DFT results

According to DFT-PBE, GaAl$_{3}$P$_{2}$As$_{2}$ in Pmm2, #25 has a static dielectric constant of 11.8.

At the PBE+D3(BJ) level, AlBNP in P$\bar{6}$m2, #187 (remark: doubtful) shows a static dielectric constant of 16.0.

According to MACE-MPA-0 (machine-learned potential), TiNb$_{2}$MoC$_{2}$ in Cm, #8 has a lowest zone-centre optic mode frequency (negative when imaginary) of 134.3 1/cm.

According to DFT-PBEsol, TiIrSi$_{4}$ in Amm2, #38 has a calculated band gap of 0.00 eV.

According to revTPSS, Al$_{4}$P$_{2}$AsSb in Pmm2, #25 has a mean atomic volume of 23.2 Å3/atom.

Experiment gives YSb (Fm-3m) at ambient pressure a = 6.165 Å (single crystal, 293 K, single-crystal X-ray diffraction) and a density of 5.97 g/cm³ (298 K). At the DFT-PBEsol level, NaCl-type YSb (at 1.5 GPa) shows an a-axis lattice constant of 6.073 Å, a crystallographic density D$_{x}$ of 6.246 g/cc, an average nearest-neighbor distance of 3.037 Å, a minimum first-shell distance around Y of 3.037 Å, a longest Y–X distance (X = first-shell neighbor) of 3.037 Å and a dilatation ΔV/V of -2.175 %.

At the rVV10 level, 1T-CrTe2 in P-3m1 shows a mean atomic volume of 26.7 Å3/atom.

According to DFT-r2SCAN, In$_{5}$BN$_{6}$ in P31m, #157 has a directionally averaged hole effective mass (harmonic mean) of 0.183 m_e.